Formula, Symmetry, Case, Method, Remark, Result, observed
Ba2GeSe4, P21/m, biaxially strained by +3% in the (100) plane, PET-OMAD-S (machine-learned potential), -, "energy relative to the unstrained cell 6.233 meV/atom; mean in-plane stress, positive in tension 1.101 GPa", -
anti-ReO3 tricopper nitride, -, -, DFT-LDA, -, volume 13.0 Å³ per atom, volume = 13.87 Å³/atom (diffraction)
BaSrFe2O6, P4/mmm, +6.75% shear deformation between [001] and [100], OFR2, doubtful, spin polarisation near the Fermi level -20.03 %, -
Rb2PbCl4, C2/m, -, PET-OMat-S (machine-learned potential), doubtful: it relaxed to a cell whose proportions differ from the given one's by over 8%, lowest optical phonon at the zone centre (negative if imaginary) 38.94 cm⁻¹, -
TaW6Cu, P4/mmm, -, v2-sregTM, -, density of states within about 0.2 eV of the Fermi level 0.584 states/eV per atom, -
ordered Cd0.75Zn0.25Se, P-43m, -, Stillinger-Weber (force field), -, volume 26.4 Å³ per atom, -
CaIrO3-type aluminum(III) oxide, Cmcm, pressure: 6 GPa, DSH, -, calculated smallest direct gap 8.326 eV, Al2O3 (R-3c) at ambient pressure: band gap = 8.8 eV
Au5Zn, P-62m, -, HSEsol, -, density of states within about 0.2 eV of the Fermi level 0.223 states/eV per atom, -